Calculated properties

Compound, Space group, System, Method, Result, experiment
K2NaMnF6, I4/mmm, -, r2SCAN, net magnetization 0.4 μ_B/atom, -
Ga3AlN4, Pm, ε_biax = -1% in the (001) plane, PBEsol, V/N 11 Å3/atom, -
Y2HfTiO7, Cm, -, HSE06, computed E_g (direct) 6.059 eV, -
GeSn3O8, C2/m, -, PBE, V/N 12 Å3/atom, -
NiMoP2, P6_3/mmc, "ε = +2.4% along [0001], all other strain components zero", LDA, N(E) within ~0.2 eV of E_F 0.298 states/eV per atom; strain energy per atom 8.534 meV atom⁻¹; uniaxial stress (tension positive) 8.575 GPa, -
MgMnBr4, -, 2D form, PBE, ionization potential 5.9 eV, -
CuTaO3, R-3c, at 6 gigapascals, PBEsol, computed energy band gap 0.8 eV, "CuTaO3 (R-3c) at ambient pressure: band gap = 2.23 eV (powder, diffuse reflectance)"
MgZnO2, P-4m2, ε_biax = +1.5% in the (001) plane, PBE, cell parameter a 3.333 Å; unit-cell edge length c 4.443 Å; theoretical density 4.093 g/cm3; mean nearest-neighbor separation 1.997 Å; smallest first-neighbour distance of magnesium 1.991 Å; maximum distance from Mg to its first-shell neighbors 1.991 Å, -
NbC, P6_3mc, at 10 gigapascals, PBE, theoretical density 7.173 g/cm3; mean nearest-neighbor separation 2.097 Å; minimum distance from Nb to any other atom 2.091 Å, "NbC (cubic, Fm-3m) at ambient pressure: density = 7.82 g/cm³ (theoretical (fully dense))"
KLaO2, R-3m, ε_biax = +2.4% in the (10-10) plane, HSE06@PBE, computed E_g (direct) 5.314 eV, -
NbWS2Se2, P3m1, ε_biax = -1.6% in the (0001) plane, LDA, N(E) within ~0.2 eV of E_F 0.463 states/eV per atom, -
GeSi3O8, C2/m, ε_biax = -0.5% in the (100) plane, SevenNet-0+D3(BJ) (machine-learned potential), V/N 8 Å3/atom, -